Computed values

SCAN gives hydrophilite (CaCl2) an average volume per atom of 27.6 Å^3/atom. In experiments on it, the volume is 28.09 Å³/atom (diffraction).

GGA-PBE gives NiAs-type CrSb in P63/mmc an average volume per atom of 20.4 Å^3/atom. As measured, CrSb (P63/mmc) has a volume of 19.88 Å³/atom (diffraction).